DFT results

With DD-r2SCANH, we obtain for monoclinic C2H6Hg (P21/c, #14) (at a pressure of 1 GPa) a calculated Eg^dir of 6.774 eV.
With BLYP, we obtain for rhombohedral F3 O3 Tl3 W1 (R3, #146) (at a pressure of 8 GPa) a calculated Eg^dir of 3.203 eV.
With mBJ, we obtain for tetragonal ordered Al0.8Ga0.2P (I-4, #82) (at the lattice parameters of Al4GaAs5) a calculated Eg^dir of 2.972 eV.
With HSE06, we obtain for tetragonal Ba2 F2 O3 Ti1 (P4/nmm, #129) a calculated Eg^dir of 4.550 eV and an orientationally averaged effective hole mass (harmonic average) of 1.504 m0.
Calculations on C8H26Al2N4 (P-1) (at 6 GPa) with HSE06+D3(BJ) yield a calculated Eg^dir of 5.325 eV and an orientationally averaged effective hole mass (harmonic average) of 2.771 m0.
With r2SCAN, we obtain for trigonal ordered In0.25Al0.75Sb0.625As0.375 (P3m1, #156) (remark: doubtful: the gap is so narrow that the bands may be crossed or inverted) a calculated Eg^dir of 0.139 eV.
Calculations on orthorhombic Br3 Cu1 Fr4 (Cmmm, #65) with SCAN0 yield a calculated Eg^dir of 3.729 eV and a median ħω of optical transitions of 9.375 eV.
Calculations on RbMgBiCl6 (P312) (at 3 GPa) with DD-RSH-CAM yield a calculated Eg^dir of 6.310 eV and a median ħω of optical transitions of 11.57 eV.
Calculations on triclinic C14H16Cl2N2O6 (P-1, #2) (+1.2% (100) biaxial strain) with HSE06+D3(BJ) yield a calculated Eg^dir of 2.475 eV.
Calculations on SnSc2Te4 (I-4m2) with vdW-DF-cx yield a calculated Eg^dir of 0.370 eV.
Calculations on α-arsenic telluride with rev-vdW-DF2 yield a calculated Eg^dir of 0.444 eV. Experimentally, it has a band gap of 1.0 eV (298 K).
With PBEsol, we obtain for tetragonal Al1 Na1 Se2 (I-42d, #122) (ε = +1.6% along [110], all other strain components zero) a calculated Eg^dir of 2.465 eV.
Calculations on rhombohedral Ba1 Bi1 Br1 Ca1 (R-3m, #166) (ε_[1-100] = -4.5%, uniaxial) with PBEsol yield a calculated Eg^dir of 1.778 eV.
With HSE06+D3(BJ), we obtain for PdO2F2 (P-1) (+1.6% biaxial strain in the (100) plane) a calculated Eg^dir of 2.147 eV.
Calculations on triclinic C8H10N2O6 (P1, #1) (ε_[100] = +2.4%, uniaxial) with M11 yield a calculated Eg^dir of 9.928 eV.
With r2SCAN, we obtain for orthorhombic Mo1 Nb2 O8 (Cmm2, #35) (ε = -3.6% along [010], all other strain components zero) a calculated Eg^dir of 2.183 eV.
With rev-vdW-DF2, we obtain for monoclinic C7H8N4S (P21, #4) a calculated Eg^dir of 2.626 eV.
Calculations on orthorhombic lead zirconate (Amm2, #38) with DD-r2SCANH yield a calculated Eg^dir of 4.570 eV.
Calculations on triclinic arsenic trisulfide (P-1, #2) (ε_[010] = +0.5%, uniaxial) with HSE06+D3 yield a calculated Eg^dir of 3.075 eV, an energy relative to the unstrained structure of 0.049 meV/atom and a tension-positive uniaxial stress of 0.093 GPa. As measured, unstrained As2S3 (phase not stated) has a smallest direct gap of 2.8 eV (single crystal, absorption).
Calculations on orthorhombic ordered Ba0.5Ca0.5HfO3 (Pmm2, #25) with HSE06@PBE yield a calculated Eg^dir of 5.727 eV.
Calculations on 2H-InAgO2 with PBEsol yield a calculated Eg^dir of 1.000 eV. Measurements on InAgO2 (3-layer polytype, R-3m) find a smallest direct gap of 3.0 eV (powder, diffuse reflectance).
Calculations on monoclinic La1 Nb1 O6 Sr2 (C2/m, #12) (at the lattice parameters of Ba2LaNbO6) with vdW-DF2 yield a calculated Eg^dir of 3.067 eV.
With r2SCAN, we obtain for In2Ga3As5 (Cm) a calculated Eg^dir of 0.419 eV. Experimentally, Ga0.6In0.4As (alloy, F-43m) has a band gap of 0.9 eV (polycrystal, direct, n-type, extrapolated to 0 K, optical absorption).
Calculations on trigonal Ag1 F6 Ga1 Sn1 (P3, #143) with r2SCAN+rVV10 yield a calculated Eg^dir of 4.170 eV.
With r2SCAN, we obtain for rhombohedral Mg1 S7 Zn6 (R3m, #160) a calculated Eg^dir of 2.804 eV.
With HSE06, we obtain for Cd2Hg2Zn4SeS7 (Pm) a calculated Eg^dir of 1.733 eV.
Calculations on triclinic C6H8B2Te4 (P-1, #2) (at a pressure of 1 GPa) with DSH yield a calculated Eg^dir of 2.654 eV.
Calculations on post-aragonite calcium carbonate (Pmmn, #59) with HSE06 yield a calculated Eg^dir of 6.409 eV.
Calculations on B8 magnesium telluride (ε_[1-100] = +1%, uniaxial) with r2SCAN yield a calculated Eg^dir of 2.636 eV. When unstrained MgTe (F-43m) is measured, the band gap is 3.6 eV.
Calculations on cubic ordered Cd0.25Hg0.75S (P-43m, #215) with HSE06 yield a calculated Eg^dir of 0.784 eV, an orientationally averaged effective hole mass (harmonic average) of 0.190 m0, a G_VRH of 18.24 GPa, an aggregate Young's modulus Y (VRH) of 49.65 GPa, a C11 of 72.74 GPa and a C12 of 52.75 GPa.
With TM, we obtain for A-type yttrium oxide (P-3m1, #164) (ε_[1-100] = -3.6%, uniaxial) a calculated Eg^dir of 4.417 eV. In the lab, unstrained Y2O3 (Ia-3) shows a band gap of 5.6 eV (approximate).
Calculations on Pb2Lu2O5 (P4/mmm) (on the lattice of Ba2Lu2O5) with HISS+SOC yield a calculated Eg^dir of 1.397 eV, an orientationally averaged effective hole mass (harmonic average) of 0.759 m0, a C11 of 79.53 GPa, a C12 of 187.2 GPa, a C13 of 51.68 GPa and a C33 of 123.0 GPa.